In experiments on unstrained Si (Ia-3), the thermal conductivity is 20 W/(m K) (polycrystal, 300 K, measured total). PET-OMat-S (machine-learned potential) predicts that silicon in Ia3̄ (-1% biaxial strain in the (001) plane) (remark: metallic, and in good metals electrons carry most of the heat; the lattice part leaves out scattering by electrons, so may be too high) has a directionally averaged lattice thermal conductivity κ_L at 300 K of 24.77 W/(m·K) and a mean κ_lat of the monoisotopic crystal at T = 300 K of 25.37 W/(m·K).

r2SCAN meta-GGA gives BaB₂C₂ in I4/mcm (remark: doubtful) a directionally averaged lattice thermal conductivity κ_L at 300 K of 32.45 W/(m·K), a lattice thermal conductivity perpendicular to the c axis at 300 K of 40.39 W/(m·K) and a mean κ_lat of the monoisotopic crystal at T = 300 K of 35.22 W/(m·K).